{"compound": "Li2RuGa3", "space_group": "R-3m", "method": "PET-OMat-S (machine-learned potential)", "volume [Å^3/atom]": 16.7}
{"compound": "NbRuSi", "space_group": "P-6m2", "system": "+3% biaxial strain in the (10-10) plane", "method": "r2SCAN", "volume [Å^3/atom]": 15.3}
{"compound": "GeBi2Te4", "space_group": "R-3m", "method": "GFN1-xTB (tight binding)", "volume [Å^3/atom]": 28.1, "measured": "volume 29.61 Å³/atom (diffraction)"}
{"compound": "Sr4Ir4TlCdSi2", "space_group": "I4mm", "method": "PBEsol", "volume [Å^3/atom]": 23.7}
{"compound": "dititanium carbide", "space_group": "P-3m1", "method": "MACE-MPA-0 (machine-learned potential)", "volume [Å^3/atom]": 13.3}
{"compound": "SrAlGa4", "space_group": "P6/mmm", "method": "AM05", "volume [Å^3/atom]": 19.9}
{"compound": "ZrIrZnIn", "space_group": "F-43m", "method": "SCAN", "volume [Å^3/atom]": 17.0}
{"compound": "Nb3W2", "space_group": "R-3m", "method": "vdW-DF3-opt2", "volume [Å^3/atom]": 16.9}
{"compound": "SrCaN4", "space_group": "C2", "system": "+1% uniaxial strain along [010]", "method": "MACE-MPA-0 (machine-learned potential)", "volume [Å^3/atom]": 15.4}
{"compound": "ZrTi2AgN", "space_group": "P4/mmm", "system": "-1% uniaxial strain along [110]", "method": "r2SCAN", "volume [Å^3/atom]": 15.3}
{"compound": "Mg3PdGa2Al3", "space_group": "P-62m", "method": "SevenNet-0 (machine-learned potential)", "volume [Å^3/atom]": 18.5}
{"compound": "LaZn3", "space_group": "P6_3/mmc", "method": "PET-MAD-S 1.6 (machine-learned potential)", "volume [Å^3/atom]": 20.9}
{"compound": "beryllium telluride", "space_group": "P4_2/mnm", "method": "PBEsol", "volume [Å^3/atom]": 23.2}
{"compound": "Ag5Pb", "space_group": "R32", "method": "PBEsol", "volume [Å^3/atom]": 18.3}
{"compound": "PtCuAl2", "space_group": "Fm-3m", "method": "GAM", "volume [Å^3/atom]": 14.0}
{"compound": "Sc4NSe3", "space_group": "Cmmm", "method": "HSE06", "volume [Å^3/atom]": 17.9}
{"compound": "RbCdBiBr3Cl3", "space_group": "P1", "method": "PBE0+SOC", "volume [Å^3/atom]": 36.8}
{"compound": "trisodium nitride", "space_group": "Pm-3m", "method": "r2SCAN", "volume [Å^3/atom]": 26.1, "measured": "volume 26.37 Å³/atom (293 K, diffraction)"}
{"compound": "Ba4CuAuO4Cl2", "space_group": "C2/m", "method": "LDA+U", "volume [Å^3/atom]": 23.7}
{"compound": "ScInS2", "space_group": "R3m", "system": "-2.4% biaxial strain in the (0001) plane", "method": "SG4", "volume [Å^3/atom]": 20.6}
{"compound": "IBrCl2", "space_group": "P-1", "system": "at 2 GPa", "method": "r²SCAN+D3(BJ)", "volume [Å^3/atom]": 28.2}
{"compound": "CoRuF6", "space_group": "R-3", "system": "at 3 GPa", "method": "r²SCAN+rVV10", "volume [Å^3/atom]": 11.3}
{"compound": "CuAl2-type In2Cu", "space_group": "I4/mcm", "method": "LDA", "volume [Å^3/atom]": 18.7}
{"compound": "RbKLi2S2", "space_group": "P4mm", "method": "WC", "volume [Å^3/atom]": 22.3}
{"compound": "CsCuCdS2", "space_group": "Cmme", "method": "BEEF-vdW", "volume [Å^3/atom]": 29.2}
{"compound": "La3Zn2Ge", "space_group": "P4/mmm", "method": "SG4", "volume [Å^3/atom]": 25.1}
{"compound": "NaLiTa2S4", "space_group": "P-3m1", "system": "-1% biaxial strain in the (0001) plane", "method": "LDA+SOC", "volume [Å^3/atom]": 15.6}
{"compound": "PbSi5", "space_group": "C2/m", "method": "HSE06", "volume [Å^3/atom]": 22.8}
{"compound": "Al3PAs2", "space_group": "I-4m2", "system": "-1% biaxial strain in the (001) plane", "method": "TPSS", "volume [Å^3/atom]": 22.1}
{"compound": "AgIn3Sb2Te2", "space_group": "P-4m2", "system": "+2% biaxial strain in the (001) plane", "method": "BLYP", "volume [Å^3/atom]": 39.2}
{"compound": "YSeI", "space_group": "Pmmn", "system": "-1% biaxial strain in the (001) plane", "method": "MACE-MPA-0+D3(BJ) (machine-learned potential)", "volume [Å^3/atom]": 34.4}
{"compound": "Ag3Al", "space_group": "Cmmm", "method": "r2SCAN", "volume [Å^3/atom]": 16.7}